DFT results

Ca5(BO3)3F (space group #8) by BLYP => E_form -3.17 eV/atom
GdAl2 (space group #227) by DFT-HSE06 => E_form -0.57 eV/atom
alpha-VIr (space group #65) by LAK => E_form -0.64 eV/atom
BaTiSi3O9 (space group P-6c2) by vdW-DF3-opt2 => E_form -3.11 eV/atom
Na2In2SiS6 (space group #9) by revPBE => E_form -0.83 eV/atom
tetragonal zirconium trialuminide by optB86b-vdW => E_form -0.50 eV/atom; vs experiment: formation enthalpy = -206.4 kJ/mol (D023 tetragonal (tI16), 298 K, solution calorimetry in liquid Al)
La3CuO2S3 (space group #62) by vdW-DF-cx => E_form -2.54 eV/atom
hexagonal lutetium manganite (space group #185) by B3LYP => E_form -3.04 eV/atom